When BaZnAs2 (Pnma) is calculated with r2SCAN+rVV10, the volume is 24.9 Å³ per atom.

We ran r2SCAN+rVV10 on D022 TaGa3 and found that its volume is 15.4 Å³ per atom. Experiment gives TaGa3 (I4/mmm) a volume of 16.05 Å³/atom (diffraction).